Computed values

r²SCAN predicts that tetragonal KIn₄ [I4/mmm] (remark: without LO-TO splitting) has a top zone-centre optical mode of 163 cm^-1. In the lab, SnSe (Fm-3m) shows a volume of 27.27 Å³/atom (diffraction). rev-vdW-DF2 predicts that trigonal tin(II) selenide [P3m1] has an average volume per atom of 30 Å³/atom. PBEsol predicts that half-Heusler HfIrBi has an aggregate compressional wave velocity VP of 3.944 km s⁻¹, a polycrystalline shear wave velocity of 2.009 km s⁻¹ and a Debye temperature from elastic constants of 240.3 K. GW (G0W0 from PBEsol) gives tetragonal Be₂CuAlS₄ [I4̄2m] a calculated smallest valence-to-conduction band gap at the same k-point of 3.419 eV. PBEsol gives monoclinic Ta₂Li [P2₁/m] a Debye temperature from elastic constants of 200.4 K. r²SCAN predicts that Sc2YGaN4 [C2/m] has a formation energy of -1.5 eV/atom. rVV10 predicts that KVOBr3Cl [P1] has a wavenumber of the lowest-lying optical phonon at the Brillouin zone centre (negative if imaginary) of 62.08 cm^-1. rev-vdW-DF2 predicts that orthorhombic KTlGeCl₅Br [Imm2] has an effective mass of electrons of 0.37 m₀. r²SCAN+rVV10 gives InGa4P4Sb [R3m] a density of electronic states g(E) within roughly 0.2 eV on either side of the Fermi level of 0.108 states/eV per atom. r²SCAN gives In5Ga3As8 [R3m] (remark: without LO-TO splitting) a top zone-centre optical mode of 265 cm^-1. HSE06+D3(BJ) gives SrH2Se2 [C2/m] a calculated band gap of 3.8 eV. r²SCAN+rVV10 predicts that Sn2S3Se [Pm] has a wavenumber of the lowest-lying optical phonon at the Brillouin zone centre (negative if imaginary) of 72.26 cm^-1. r²SCAN predicts that cubic spinel germanium(IV) nitride (+2% uniaxial strain along [001]) has an E_strained − E_unstrained of 3.682 meV per atom and a stress along the uniaxial loading direction (positive for tension) of 5.949 GPa. PBEsol predicts that Pd5Pb [C2/m] has a Debye temperature from elastic constants of 248.3 K. HSE06+D3 gives monoclinic bismuth selenide bromide [P2₁/m] a wavenumber of the lowest-lying optical phonon at the Brillouin zone centre (negative if imaginary) of 31.13 cm^-1. DSH predicts that Rb2TiCl6 [R-3] (on the lattice of Rb2ZrCl6) has a calculated smallest valence-to-conduction band gap at the same k-point of 5.769 eV.